First-principles data

Mg2CaCl6 (C2/m), sheet, 1 layer by optB88-vdW -> ionization energy 8.42 eV
ZnSiN2 (R3m), (11-20) surface, 6.1 Å film by vdW-DF-cx -> ionization energy 5.60 eV
orthorhombic Ca2Sr2SiGe(1 0 0) surface (Pmn2_1, No. 31), 7.4-Å-thick slab by PBE -> ionization energy 2.13 eV
orthorhombic SnGeSeTe (Pmc2_1, No. 26), free-standing 2D crystal, 1L by rev-vdW-DF2 (remark: doubtful) -> ionization energy 4.35 eV
chalcopyrite cadmium germanium arsenide(1 1 0) surface (I-42d, No. 122), 4.2-Å-thick slab by r²SCAN -> ionization energy 5.54 eV
copper(I) chloride, (110)-oriented slab, roughly 9 Å in thickness, outermost Cl sites occupied by Br by PBE+D3(BJ) -> ionization energy 5.10 eV
rhombohedral ordered Sc0.5Al0.5N(11-20) surface (R-3m, No. 166), 9.1-Å-thick slab by PBEsol -> ionization energy 3.78 eV
α-quartz germania(0001) surface (P3_221, No. 154), 11.4-Å-thick slab by SCAN -> ionization energy 8.72 eV
1T-hafnium disulfide (P-3m1, No. 164), free-standing 2D crystal, 5 layers thick by r²SCAN+rVV10 -> ionization energy 6.55 eV
tetragonal ordered Sn0.5Ge0.5O2(0 0 1) surface (I4_1/a, No. 88), 8.0-Å-thick slab by PBE -> ionization energy 7.75 eV
titanium dioxide-II(1 0 0) surface (Pbcn, No. 60), 4.5-Å-thick slab by LDA -> ionization energy 8.15 eV; vs observed: TiO2 (phase not stated): ionisation energy = 7.3 eV
trigonal ZnCdSSe(11-20) surface (P3m1, No. 156), 8.1-Å-thick slab by PBE0@PBE -> ionization energy 7.05 eV
zinc-blende AlP (F-43m), (110) surface, 9.7 Å film by PBE -> ionization energy 5.71 eV
trigonal AlGaScN3(11-20) surface (P3m1, No. 156), 4.6-Å-thick slab by PBE -> ionization energy 4.08 eV
Ga3P2As (I-4m2), (100) surface, 3.9 Å film by PBE -> ionization energy 5.19 eV
trigonal AlScYN3(11-20) surface (P3m1, No. 156), 8.0-Å-thick slab by PBE -> ionization energy 3.19 eV
rhombohedral ordered GaTe0.5Se0.5 (R3m, No. 160), free-standing 2D crystal, 3 layers thick by r²SCAN+rVV10 (remark: doubtful) -> ionization energy 5.61 eV
wurtzite aluminum nitride(11-20) surface (P6_3mc, No. 186), 7.8-Å-thick slab by PBEsol -> ionization energy 5.71 eV; vs observed: AlN (P63mc): ionisation energy = 9.5 eV (air-exposed epitaxial film, unchanged after sputter and anneal, synchrotron ARUPS)
HfO2 (P42/nmc), (100) surface, 14.4 Å film by rev-vdW-DF2 -> ionization energy 6.02 eV
double perovskite Cs2AgInF6 (Fm-3m), (110) surface, 12.7 Å film by HSE06@PBE -> ionization energy 7.55 eV
thortveitite (scandium disilicate) (C2/m, No. 12), (1 1 0)-oriented surface, 15.2-Å-thick slab by LDA -> ionization energy 7.56 eV
ordered Cd0.5Zn0.5S, (11-20)-oriented slab, ca. 8 Å thick, in the ordered crystal's own setting by PBE -> ionization energy 6.12 eV
BaZnAsF (P4/nmm), (100) surface, 8.4 Å film by HSE06 -> ionization energy 4.01 eV
hexagonal Mg2PCl(11-20) surface (P-6m2, No. 187), 11.2-Å-thick slab by PBE0@PBE -> ionization energy 5.84 eV
orthorhombic tantala(0 1 0) surface (Cmmm, No. 65), 6.6-Å-thick slab by PBE -> ionization energy 5.61 eV
orthorhombic HInO2(1 0 0) surface (Pmn2_1, No. 31), 6.7-Å-thick slab by PW91 -> ionization energy 6.56 eV
orthorhombic TiWO4(1 0 0) surface (Imm2, No. 44), 4.0-Å-thick slab by PBE -> ionization energy 4.52 eV
monoclinic ordered Sc2Se0.5Te2.5 (Cm, No. 8), free-standing 2D crystal, 2 layers thick by LDA -> ionization energy 5.63 eV
cubic NiLuP(1 1 0) surface (F-43m, No. 216), 4.1-Å-thick slab by PBEsol -> ionization energy 3.34 eV
β-tin nitride(0001) surface, 8.6-Å-thick slab by r²SCAN -> ionization energy 5.94 eV; vs observed: Sn3N4 (Fd-3m): ionisation energy = 5.9 eV (film)
hexagonal gadolinia(0001) surface (P-3m1, No. 164), 11.7-Å-thick slab by PBEsol -> ionization energy 5.85 eV
orthorhombic antimony triselenide (Pnma, No. 62), free-standing 2D crystal, 2 layers thick by PBEsol+D3(BJ) -> ionization energy 5.01 eV; vs observed: Sb2Se3 (orthorhombic, Pbnm setting, Pnma): ionisation energy = 5.13 eV ((100) face, XPS valence band edge and secondary electron cut-off)